Calculated properties

CaCu$_4$P$_2$ [R$\bar{3}$m] by DFT-r2SCAN → density 5.74 g/cm³, energy above competing phases 38 meV/atom, cohesive energy 3.97 eV/atom, states at Fermi level 0.19 per eV per atom
wurtzite InP [P6$_3$mc] by DFT-HSE06 → calculated least direct gap 1.48 eV [experiment: InP (P63mc): band gap = 1.42 eV (nanostructure, 300 K, photoluminescence)]
Sn2Te3 [P-3m1] by Eliashberg theory (on r2SCAN's linear response, with PBEsol's spin-orbit correction) → coherence length without defects in r2SCAN, with any correction for spin-orbit coupling 207 nm, product of λ and the phonons' mean square energy in r2SCAN, with any correction for spin-orbit coupling 54 meV², logarithmic mean energy of the phonons that couple 7.0 meV
HfZr2N4 [Cmcm] by DFT-r2SCAN → energy of formation -1.77 eV per atom
BiScO4 [P21212] by DFT-HSE06 → calculated band gap 2.32 eV
Cd$_3$Hf$_2$O$_7$ [Cmc2$_1$] by an optimally tuned hybrid (PBE-based, with a spin-orbit correction) → calculated excess of the least direct gap over the band gap, by the optimally tuned hybrid 0.00 eV
Ge$_2$Ir$_2$U [P4/nmm], (102) surface by DFT-r2SCAN → surface energy 1.38 J/m²
N$_2$ScTi$_2$ [C2/m] by DFT-r2SCAN → density 4.62 g/cm³, energy above competing phases 81 meV/atom, cohesive energy 6.26 eV/atom, states at Fermi level 0.49 per eV per atom
La$_3$N$_3$Ni$_2$Si$_2$ [I4/mmm] by r2SCAN+rVV10 → bulk modulus 148 GPa
Ca2NiWO6 [P21/c] by Boltzmann equation in r2SCAN+U (remark: without scattering by spins) → ratio of the best direction's lattice thermal conductivity to the worst's at 300 K by the Boltzmann equation in r2SCAN+U 1.20, lattice thermal conductivity in its worst direction at 300 K by the Boltzmann equation in r2SCAN+U 4.67 W/(m K), mean lattice thermal conductivity in r2SCAN+U at 300 K 5.10 W/(m K)
Mo$_2$Si$_6$Ti [C222] by DFT-r2SCAN → energy of formation -0.47 eV per atom
LaPdIn5 [P4/mmm], (112) surface by r2SCAN+rVV10 → work function 3.97 eV
B$_2$Ir$_3$U [P6/mmm], (11$\bar{2}$2) surface by DFT-r2SCAN → surface energy 2.12 J/m²
In$_9$KNi$_2$ [P6/mmm] by DFT-r2SCAN → net moment 0.00 μB per atom
Ba$_3$O$_4$Zn [R$\bar{3}$c], (0001) surface by DFT-r2SCAN → surface energy 0.53 J/m²
beta-CrO$_4$P [Cmcm] by DFT-HSE06 (remark: without scattering by spins) → lattice thermal conductivity along a at 300 K by the Boltzmann equation in HSE06 36.46 W/(m K), lattice thermal conductivity along b at 300 K by the Boltzmann equation in HSE06 28.56 W/(m K), lattice thermal conductivity along c at 300 K by the Boltzmann equation in HSE06 27.22 W/(m K), mean lattice thermal conductivity with one isotope of each element at 300 K by the Boltzmann equation in HSE06 30.96 W/(m K), lattice thermal conductivity in its best direction at 300 K by the Boltzmann equation in HSE06 36.46 W/(m K)
Rh$_2$Zn$_3$ [I4/mmm] by DFT-r2SCAN → density 9.98 g/cm³, energy above competing phases 38 meV/atom, cohesive energy 3.47 eV/atom, states at Fermi level 0.32 per eV per atom
AgAuSe [C2/m] by DFT-r2SCAN → calculated band gap 0.00 eV
Cu2MgSiTe3S [Cm] by r2SCAN with independent particles and HSE06's gap, where absorption reaches 1 per μm (remark: by direct transitions alone, 0.17 eV above the indirect gap) → photon energy at which absorption reaches 1 per μm 1.89 eV
CaF$_4$Mg [Cmc2$_1$], (010) surface by r2SCAN+rVV10 → surface energy 0.67 J/m²
Pd$_4$Sb$_3$Sn [Imm2] by isotropic Eliashberg theory in r2SCAN → superconducting temperature by isotropic Eliashberg theory in r2SCAN 0.5 K
Sm-type Li by DFT-r2SCAN → density 0.55 g/cm³, energy above competing phases -2 meV/atom, states at Fermi level 0.46 per eV per atom [experiment: Li (bcc, Im-3m): density = 0.54 g/cm³ (298 K)]
Fe$_3$Pd$_4$ [I4/mmm] by phonons alone in PBEsol, with the spins held in order, at 300 K → phonon-limited resistivity at 300 K 2.82 μΩ cm, phonon-limited mean free path of electrons at 300 K 60.7 nm
CaLa$_2$Se$_4$ [I$\bar{4}$2d] by DFT-HSE06 → calculated least direct gap 2.59 eV
Hf3Ru2 [P4/mmm] by DFT-r2SCAN → bulk modulus 171 GPa
GeZr$_2$ [I4/mcm] by DFT-r2SCAN → calculated band gap 0.00 eV
Ag$_2$BaS$_4$Si [I$\bar{4}$2m] by r2SCAN+rVV10 → volume 22.6 Å³ per atom
ordered Hg$_{0.5}$Zn$_{0.5}$SiAs$_2$ [I$\bar{4}$] by r2SCAN+rVV10 → volume 22.4 Å³ per atom
CuLi$_3$Nb$_4$O$_{12}$ [P1] by HSE06, on the structure from r2SCAN, of the electrons alone, at long wavelengths → refractive index in HSE06 2.242, birefringence in HSE06 0.100
Rb3AuSi4 [Pmmn] by DFT-r2SCAN → bulk modulus 23 GPa
GeO$_3$Pb [R$\bar{3}$] by perturbation theory (r2SCAN) → electronic permittivity, as AMSET was given it 4.4
Li$_2$Se$_4$SnZn [I$\bar{4}$2m] by r2SCAN+rVV10 → lattice thermal conductivity along a at 300 K by the Boltzmann equation in r2SCAN 11.74 W/(m K), lattice thermal conductivity along b at 300 K by the Boltzmann equation in r2SCAN 11.74 W/(m K), lattice thermal conductivity along c at 300 K by the Boltzmann equation in r2SCAN 5.88 W/(m K), free path beyond which half of the heat is carried at 300 K by the Boltzmann equation in r2SCAN 67.7 nm, mean lattice thermal conductivity with one isotope of each element at 300 K by the Boltzmann equation in r2SCAN 10.27 W/(m K), share of the heat-carrying phonons' scattering that is by four-phonon collisions at 300 K by the Boltzmann equation in r2SCAN 19.1 %